First-principles data

According to r2SCAN0, LiZnPO4 [Cc] has a volume of 12 Å3/atom. In the lab, it shows a volume of 12.02 Å³/atom (diffraction). According to revPBE, filled skutterudite CeFe4P12 has a volume of 14 Å3/atom. At the revTPSS level, ZnAs2 [P2_1/c, No. 14] shows a volume of 23 Å3/atom. Experiment gives ZnAs2 (P21/c) a volume of 23.29 Å³/atom (diffraction). According to optB88-vdW, K2ReH9 [P-62m, No. 189] has a volume of 12 Å3/atom. Experiment gives it a volume of 12.30 Å³/atom (diffraction). At the HSEsol level, LaNi [Cmcm, No. 63] shows a volume of 22 Å3/atom. According to r2SCAN+rVV10, β-GaS [P6_3/mmc, No. 194] has a volume of 22 Å3/atom. Measurements on GaS (P63/mmc) find a volume of 21.57 Å³/atom (diffraction). According to DFT (LDA), double perovskite Ca3WO6 has a volume of 12 Å3/atom. In the lab, it shows a volume of 12.91 Å³/atom (diffraction). At the MACE-MPA-0 (a learned potential that was trained on PBE), at its own relaxed structure and not DFT's level, zinc-blende AlP shows a volume of 21 Å3/atom. According to PET-OMat (a learned potential that was trained on PBE), at its own relaxed structure and not DFT's, o-LiBH4 has a volume of 9 Å3/atom. At the PBE+D3 level, ZrTe3O8 [Ia-3, No. 206] shows a volume of 15 Å3/atom. In experiments on it, the volume is 15.06 Å³/atom (293 K, diffraction). According to r2SCAN0, Na5Al3F14 [P4/mnc] has a volume of 11 Å3/atom. Experiment gives it a volume of 11.63 Å³/atom (diffraction). According to LAK, bcc Fe has a volume of 13 Å3/atom. Experimentally, it has a volume of 11.77 Å³/atom (300 K, diffraction). At the revPBE level, In4Te3 [Pnnm, No. 58] shows a volume of 36 Å3/atom. When it is measured, the volume is 31.62 Å³/atom (diffraction). According to SCAN, rock-salt KF has a volume of 18 Å3/atom. In the lab, it shows a volume of 19.11 Å³/atom (diffraction). At the optB88-vdW level, marcasite-type RuSb2 shows a volume of 22 Å3/atom. When it is measured, the volume is 21.05 Å³/atom (diffraction). According to RPBE, FeV2O4 [Fd-3m, No. 227] has a volume of 11 Å3/atom. In the lab, FeV2O4 (Fd-3m) shows a volume of 10.79 Å³/atom (diffraction). At the AM05 level, orthorhombic SmCrO3 shows a volume of 11 Å3/atom. Measurements on SmCrO3 (Pm-3m) find a volume of 11.50 Å³/atom (diffraction). At the revPBE+D3 level, NaYbS2 [R-3m] shows a volume of 21 Å3/atom. Experiment gives it a volume of 21.68 Å³/atom (293 K, diffraction). At the DFT-r2SCAN level, cubic Laves phase LaIr2 shows a volume of 19 Å3/atom. As measured, LaIr2 (Fd-3m) has a volume of 18.92 Å³/atom (diffraction). At the HSE06+D3 level, γ-CuI shows a volume of 27 Å3/atom. Experiment gives it a volume of 27.74 Å³/atom (diffraction). According to r2SCAN0, Ca4LaO(BO3)3 [Cm, No. 8] has a volume of 13 Å3/atom. When Ca4LaO(BO3)3 (Cm) is measured, the volume is 13.01 Å³/atom (diffraction). According to vdW-DF3-opt2, CsErZnSe3 [Cmcm, No. 63] has a volume of 29 Å3/atom. In experiments on CsErZnSe3 (Cmcm), the volume is 29.45 Å³/atom (153 K, diffraction). According to SCAN, SbSBr [Pnma, No. 62] has a volume of 28 Å3/atom. In the lab, it shows a volume of 26.18 Å³/atom (diffraction). At the DFT-PBE level, Cr3Si-type Nb3Al shows a volume of 18 Å3/atom.